First-principles data

| Formula | Space group | System | Method | Remark | Highest zone-center phonon frequency [cm⁻¹] | experimental value |
|---|---|---|---|---|---|---|
| HgZnSSe | R3m | - | Stillinger-Weber (force field) | without LO-TO splitting | 409 | - |
| Fe3CoMn2 | P4/mmm | at 2.5 GPa | MEAM (force field) | without LO-TO splitting | 272 | - |
| In5N4Sb | I-4 | - | r2SCAN | without LO-TO splitting | 525 | - |
| V5Si | R-3m | in the unit cell of Ti5Si | r2SCAN | doubtful: a control may not isolate what it is meant to, or may not be quite as described; without LO-TO splitting | 372 | - |
| HfW4Se10 | P-3m1 | - | rVV10 | without LO-TO splitting | 248 | - |
| Ag2AlGaSSe3 | P1 | - | r2SCAN | without LO-TO splitting | 411 | - |
| VTi2SiC4 | P3m1 | - | PBEsol | without LO-TO splitting | 774 | - |
| In2Al2PSb3 | P3m1 | - | PBEsol | without LO-TO splitting | 403 | - |
| cubic WO3 | - | - | r2SCAN | without LO-TO splitting | 576 | - |
| LaHBr2 | R3m | on the lattice of LaHCl2 | PET-MAD-S 1.6+D3(BJ) (machine-learned potential) | without LO-TO splitting | 1015 | - |
| LaY2F3At6 | Cm | - | HSE06+D3(BJ) | without LO-TO splitting | 287 | - |
| Mo2C | R-3m | - | r2SCAN | without LO-TO splitting | 630 | - |
| LaAuCu2 | R3m | - | HSE06 | without LO-TO splitting | 177 | - |
| Cs2PdS2 | Immm | - | PET-OMAD-S (machine-learned potential) | without LO-TO splitting | 313 | - |
| Sr2SbCl | R-3m | - | PET-OMat-S (machine-learned potential) | without LO-TO splitting | 131 | - |
| TeBr3 | Cm | under an applied pressure of 2 GPa | PET-OMat-S+D3(BJ) (machine-learned potential) | without LO-TO splitting | 227 | - |
| NiAl3 | C2/m | +2% [100] uniaxial strain, lateral dimensions fixed | r2SCAN | without LO-TO splitting | 401 | - |
| Rb2PdF2Cl2 | Pmm2 | - | PBEsol | without LO-TO splitting | 454 | - |
| ScCuOS | R-3m | - | PBEsol | without LO-TO splitting | 501 | - |
| Zr2Ti3MoC6 | P4/mmm | - | PBEsol | without LO-TO splitting | 679 | - |
| D03 Fe3Ga | Fm-3m | - | HSE12 | doubtful; without LO-TO splitting | 235 | - |
| LaPtSn3 | I4mm | - | HSE06 | without LO-TO splitting | 198 | - |
| Hf2Ru | P4/mmm | - | PBEsol | without LO-TO splitting | 203 | - |
| Si-III | - | under an applied pressure of 8 GPa | PBEsol | without LO-TO splitting | 526 | Si (diamond cubic, Fd-3m) at ambient pressure: highest zone-centre phonon 520 cm⁻¹ (single crystal, micro-Raman) |